According to GGA-PBE, TiV2NbO8 (space group No. 35) (under +1.5% shear between [001] and [100]) has a density of states within about 0.4 eV of the Fermi level of 0.376 states/eV per atom, a spin polarisation near the Fermi level of 93.60 %, a largest spin moment on one atom of 1.409 μB, an energy relative to the unstrained cell of 0.797 meV/atom and a shear stress of 1.518 GPa. At the GGA-PBE level, an isolated sheet of ordered GaTe0.5Se0.5 (uniaxially strained by +1.5% along a shortest lattice vector) shows an energy relative to the unstrained cell of 1.211 meV/atom and a uniaxial stress, positive in tension of 0.831 N/m. At the r²SCAN level, Ga2GeSiO7 (space group No. 8) (remark: doubtful) shows a hole mass (harmonic mean over directions) of 2.114 m_e. At the r2SCAN+D4 level, Au3Cu (space group Pm-3m) (-1% uniaxial strain along [001]) (remark: doubtful) shows a density of states within about 0.2 eV of the Fermi level of 0.314 states/eV per atom. At the GGA-PBEsol level, In (space group Im-3m) shows a volume of 25.8 Å³ per atom. When In (I4/mmm) is measured, the volume is 26.14 Å³/atom (diffraction). According to GGA-PBEsol, Cd2PI (space group P3m1) (+1% uniaxial strain along [11-20]) has a computed band gap of 0.00 eV. According to GGA-PBE, ordered CuIn0.5Ga0.5O2 (space group No. 164) has a lowest optical phonon at the zone centre (negative if imaginary) of 44.00 cm⁻¹. According to r²SCAN, barium monogermanide (space group No. 63) (remark: doubtful) has a mean Fermi velocity of 2.854 10⁵ m/s. At the GGA-PBE level, ordered BaZr0.5Hf0.5O3 (space group No. 225) shows a hole mass (harmonic mean over directions) of 1.152 m_e. At the rSCAN level, zinc sulfate (space group No. 216) (at 1.5 GPa) shows a computed band gap of 5.34 eV. At the GGA-PBE level, Ni3Ag3GaBi (space group Pmm2) (at 2.5 GPa) shows a density of states within about 0.2 eV of the Fermi level of 0.565 states/eV per atom. At the PBE+D3(BJ) level, ordered Hf0.5Zr0.25Ti0.25S2 (space group No. 10) (under uniaxial strain of +3% in the [010] direction) shows a volume of 21.3 Å³ per atom. According to GGA-PBEsol, NaLi2F3 (space group No. 71) has a lattice constant a of 2.946 Å, a lattice constant b of 4.355 Å, a lattice constant c of 8.995 Å, a density of 2.701 g/cm³, a mean distance to the nearest neighbour of 2.020 Å and a shortest distance from Na to its first shell of neighbours of 2.177 Å. At the BLYP level, HfZr2TiN4 (space group Cmme) shows a density of states within about 0.4 eV of the Fermi level of 0.395 states/eV per atom and an energy relative to the I4/mmm order of -4.959 meV/atom. At the GGA-PBE level, TiMoN2 (space group No. 187) shows a density of states within about 0.2 eV of the Fermi level of 0.333 states/eV per atom and a mean Fermi velocity of 2.085 10⁵ m/s. At the PBE+D3(BJ) level, α-PbO (space group P4/nmm) shows a volume of 20.2 Å³ per atom. Measurements on it find a volume of 19.83 Å³/atom (295 K, diffraction).